DFT-PBE predicts that AlSrNaP2 (P2_1/c, monoclinic) has a mean atomic volume of 23 A^3/atom.

DFT-r2SCAN predicts that Pb2MgWO6 (Fm-3m) has a mean atomic volume of 13 A^3/atom. Experiment gives Pb2MgWO6 (Pnma) a volume of 12.88 Å³/atom (diffraction).

DFT-r2SCAN gives Co3Ge (P6_3/mmc, hexagonal) a mean atomic volume of 11 A^3/atom.

r2SCAN+rVV10 predicts that Pd2CsSb2 (C2/m, monoclinic) has a mean atomic volume of 30 A^3/atom.

r2SCAN+U gives KMnSi2O6 (C2/c) a mean atomic volume of 11 A^3/atom.

DFT-r2SCAN predicts that beta-CrAsO4 has a mean atomic volume of 11 A^3/atom.

DFT-r2SCAN predicts that rhombohedral Fe7Th2 (R-3m, rhombohedral) has a mean atomic volume of 16 A^3/atom. In experiments on Fe7Th2 (P63/mmc), the volume is 16.08 Å³/atom (diffraction).

DFT-r2SCAN gives HfK2O3 (Immm, orthorhombic) a mean atomic volume of 15 A^3/atom.

DFT-PBE predicts that Y2NHCl2 (Ibam, orthorhombic) has a mean atomic volume of 17 A^3/atom.

DFT-r2SCAN predicts that Ir4Ca3Si4 (I-43m, cubic) has a mean atomic volume of 19 A^3/atom. In the lab, it shows a volume of 18.55 Å³/atom (diffraction).

DFT-HSE06 predicts that ThNF (R-3m, rhombohedral) has a mean atomic volume of 16 A^3/atom.

DFT-r2SCAN predicts that NbKF6 (P-31c, trigonal) has a mean atomic volume of 22 A^3/atom. In experiments on NbKF6 (P-4c2), the volume is 16.85 Å³/atom (diffraction).

r2SCAN+U gives V3Li3O8 (R-3m, rhombohedral) a mean atomic volume of 10 A^3/atom.

DFT-HSE06 gives Be2YLiF8 (I-4m2, tetragonal) a mean atomic volume of 11 A^3/atom.

DFT-PBE gives HfMgLi2O4 (I-4m2, tetragonal) a mean atomic volume of 10 A^3/atom.

DFT-PBE predicts that Ti3NdSb4 (Fmmm, orthorhombic) has a mean atomic volume of 23 A^3/atom.

DFT-r2SCAN predicts that ArTl2SiF6 (I4/mmm, tetragonal) has a mean atomic volume of 18 A^3/atom.

r2SCAN+U gives BaNiO2 (P21/m) a mean atomic volume of 16 A^3/atom. As measured, BaNiO2 (Cmcm) has a volume of 15.66 Å³/atom (diffraction).

DFT-r2SCAN gives K2CsSb (Fm-3m, cubic) a mean atomic volume of 40 A^3/atom.

r2SCAN+D4 gives C5H7S2Br (P-1, triclinic) a mean atomic volume of 12 A^3/atom.

DFT-PBE gives Sn2Cs2O3 (I2_13, cubic) a mean atomic volume of 27 A^3/atom. Measurements on Sn2Cs2O3 (Pnma) find a volume of 26.63 Å³/atom (diffraction).

r2SCAN+U+rVV10 predicts that Fe2(OH)2F4·3H2O (C2, monoclinic) has a mean atomic volume of 9 A^3/atom.

r2SCAN+rVV10 predicts that Bi2Li11I5 (R3m, rhombohedral) has a mean atomic volume of 27 A^3/atom.

r2SCAN+rVV10 gives C8P4S3 (Cm, monoclinic) a mean atomic volume of 19 A^3/atom.